Cu2Sb-type AlMnGe (No. 129) was studied in HSE06 hybrid DFT, where its mean density of states in a window of roughly ±0.4 eV centred on E_F equals 0.287 states/eV per atom, its degree of spin polarisation around E_F equals -16.28 % and its maximum local spin moment equals 3.874 μB. As measured, AlMnGe (P4/nmm) has an ordered moment of 1.4 μB (powder, for Mn, neutron diffraction).
Within r2SCAN+rVV10+SOC, a neutral B-site vacancy in Rh9La3B2Ge (No. 164) (supercell of 30 atoms) is found to have a mean density of states in a window of roughly ±0.4 eV centred on E_F of 0.705 states/eV per atom.
Within optB88-vdW, In3Sr2Ba(101) (No. 123) (film thickness 7.7 Å) is found to have a calculated E_gap of 0.0 eV.
HgCd4S3Se2(100) (No. 44) (film thickness 8.4 Å) was studied in TM (remark: doubtful: it includes the strain energy of another functional's geometry), where its surface energy equals 0.4 J m⁻².
A substitutional Ni impurity in In (No. 139) (sublattice concentration 1/32) was studied in vdW-DF-C09 (remark: doubtful: it includes the strain energy of another functional's geometry), where its substitutional energy equals 0.9 eV.
The (001) surface of TlPO3 (P21/c) (12.1 Å film) was studied in N12, where its E_vac − E_CBM equals 2.2 eV.
VMg2O3 (No. 71) was studied in mBEEF, where its maximum local spin moment equals 2.593 μB.
Within HSE06 hybrid DFT, Cu2Ag3(110) (No. 123) (film thickness 8.0 Å) is found to have a calculated E_gap of 0.0 eV.
Within r2SCAN+D4, β-TeO3(10-10) (film thickness 4.3 Å) (remark: doubtful: the cells may differ in a second way, such as a distortion that only some of them made, so their differences needn't come from the stated change) is found to have an E_vac − E_CBM of 7.2 eV.
Within r2SCAN meta-GGA, the (001) surface of Ti2NiP (P21/m) (12.9 Å film) is found to have an E_vac − E_F of 2.9 eV.
Substitutional Co on the Ir site in Ga4RhIr2Ba (No. 166) (sublattice concentration 1/8) was studied in PET-OMat-S (machine-learned potential), where its substitutional energy equals 0.8 eV.
Within r2SCAN+SOC, Pd6SiSb2(10-10) (No. 189) (film thickness 12.1 Å) is found to have a mean density of states in a window of roughly ±0.2 eV centred on E_F of 0.218 states/eV per atom.
orthorhombic PtSi was studied in DFT-LDA, where its mean density of states in a window of roughly ±0.4 eV centred on E_F equals 0.243 states/eV per atom.
CuAg2(100) (No. 129) (film thickness 9.9 Å) was studied in DFT-LDA, where its calculated E_gap equals 0.0 eV.
Within r2SCAN+SOC, Pt3TaMg2(110) (No. 123) (film thickness 8.1 Å) is found to have a mean density of states in a window of roughly ±0.2 eV centred on E_F of 0.558 states/eV per atom.
Within r2SCAN meta-GGA, substitutional Ag on the Rh site in Bi2RhY (No. 12) (sublattice concentration 1/8) (remark: doubtful: the cells may differ in a second way, such as a distortion that only some of them made, so their differences needn't come from the stated change) is found to have a mean density of states in a window of roughly ±0.4 eV centred on E_F of 0.503 states/eV per atom.